Calculated properties

[PBEsol] TbS (Pm-3m): atomic volume = 19.0 Å3/atom; vs expt.: TbS (Fm-3m): volume = 20.98 Å³/atom (diffraction)
[r²SCAN] AuCuS3 (C2/c): atomic volume = 21.7 Å3/atom
[revTPSS] B1 YAs: atomic volume = 24.3 Å3/atom; vs expt.: volume = 24.21 Å³/atom (diffraction)
[r²SCAN] ScAgCs2Cl6 (Fm-3m): atomic volume = 28.7 Å3/atom
[PBEsol] TiTa8 (I4/mmm): atomic volume = 17.5 Å3/atom
[r²SCAN] β-Mg3As2 (P-3m1): atomic volume = 21.2 Å3/atom; vs expt.: Mg3As2 (Pn-3m): volume = 22.70 Å³/atom (diffraction)
[r²SCAN] Mn6GdGe6 (P6/mmm): atomic volume = 14.6 Å3/atom
[r²SCAN] PtRhCa6 (P-31c): atomic volume = 33.9 Å3/atom
[r²SCAN] GaRu3Sr2 (R-3m): atomic volume = 19.5 Å3/atom
[r²SCAN] NiPd2Sn4 (C2/m): atomic volume = 19.7 Å3/atom
[r²SCAN] Pt5La (P6/mmm): atomic volume = 18.8 Å3/atom; vs expt.: volume = 18.42 Å³/atom (diffraction)
[r²SCAN] PtNi2Y6 (Immm): atomic volume = 24.0 Å3/atom
[r²SCAN] Sn6LaSr (R-3m): atomic volume = 28.4 Å3/atom
[r²SCAN] Ga2GeO5 (P-1): atomic volume = 10.6 Å3/atom
[r2SCAN+rVV10] Sr4Pt (Cmce): atomic volume = 45.1 Å3/atom
[r²SCAN] Ag2HgSiO4 (Fmm2): atomic volume = 14.4 Å3/atom